First-principles data

We ran HSE on KNaZn2P2 (potassium sodium zinc phosphide) (space group #99) (at the lattice parameters of RbNaZn2P2) and found that its theoretical band gap is 1.1 eV.
When MoAlB4 (molybdenum aluminum boride) (space group #191) is calculated with GGA-PBEsol, the density of states within about 0.2 eV of the Fermi level is 0.378 states/eV per atom, the shear modulus (Hill average) is 143.4 GPa, the Young's modulus (Hill average) is 358.8 GPa, the elastic constant C11 is 586.8 GPa, the elastic constant C12 is 160.5 GPa and the elastic constant C13 is 68.94 GPa.
Experimentally, BeTe (F-43m) has a highest zone-centre phonon of 461 cm⁻¹ (film, Raman scattering). We ran r²SCAN on beryllium telluride (space group #136) (uniaxial strain ∥ [110]: -1%) (remark: without LO-TO splitting) and found that its top optical phonon is 505 cm-1.
We ran GGA-PBEsol on CuHg2InSe4 (copper mercury indium selenide) (space group #82) (-0.5% (001) biaxial strain) and found that its lowest optical phonon at the zone centre (negative if imaginary) is 28.84 cm⁻¹.